First-principles data

U2PdC2 [I4/mmm, #139] | LDA | single-crystal elastic constant C13: 133.4 GPa | single-crystal elastic constant C33: 287.7 GPa | single-crystal elastic constant C44: 44.61 GPa | maximum spin magnetic moment on a single atom: 0.825 μ_B | Poisson's ratio νH in the Hill approximation: 0.388 | longitudinal wave speed cL in a polycrystal: 4.160 km/s
SnGeSe2 [C2] | HSE06 (remark: doubtful: it includes the strain energy of another functional's geometry) | relative energy vs. C2/m ordering: -33.65 meV atom⁻¹
Pt4Cu3Al [I4/mmm, #139] | OFR2 | electronic DOS in a window of about ±0.2 eV centered on the Fermi energy: 0.395 states/eV per atom
LaSnO2Br [Fmm2, #42] | MACE-MPA-0 (machine-learned potential) | atomic volume: 20.5 A^3/atom
L10 PtFe, biaxially strained by -0.8% in the (001) plane | optB88-vdW (remark: not the ground state) | atomic volume: 13.9 A^3/atom [measured: unstrained PtFe (P4/mmm): volume = 13.70 Å³/atom (diffraction)]
B2 MgLa [Pm-3m, #221] | r2SCAN+SOC (remark: doubtful: it includes the strain energy of another functional's geometry) | formation energy per atom: -0.13 eV atom⁻¹ [measured: formation enthalpy = -17.991 kJ/mol (298 K)]
MgIr2Sn2 [P4/nmm, #129] | HSE12s | ΔE relative to P-3m1: 205.5 meV atom⁻¹
In2CoAu3Sn3 [P3m1, #156] | vdW-DF2 (remark: not the ground state) | magnetic moment per atom: 0.18 μB/atom
lead carbonate [Pmmn, #59] | LDA (remark: doubtful) | harmonic average of the effective mass of holes over crystal directions: 2.442 m0
corundum-type Mg4Ta2O9, external pressure of 12 GPa | PBEsol | me*: 1.08 m0
Rh8CuNi [P4/mmm, #123], external pressure of 16 GPa | PBEsol | atomic volume: 12.4 A^3/atom
Ca2RuAu3O6 [C2/m, #12] | r²SCAN | atomic volume: 15.0 A^3/atom
MgHf2Ni4Al [P-3m1] | r²SCAN | lattice parameter a: 4.111 Å | lattice constant c: 7.939 Å | calculated density: 9.190 g/cm³ | mean nearest-neighbor separation: 2.516 Å
Pt2SeO [P4/mmm, #123] | r²SCAN | calculated density: 13.18 g/cm³ | mean nearest-neighbor separation: 2.443 Å | lattice parameter a: 3.536 Å | lattice constant c: 4.887 Å | O-site bond length averaged over the 6 nearest neighbours: 2.481 Å
CdGd3O [R-3m, #166] | r²SCAN | transverse sound velocity vt of the polycrystalline aggregate: 2.300 km/s | θD from elastic constants: 268.8 K
C28H16S2 [P21/c, #14], external pressure of 1.5 GPa | r2SCAN+D3(BJ) | longest S bond length in the first coordination shell: 1.741 Å | change in cell volume: -7.971 %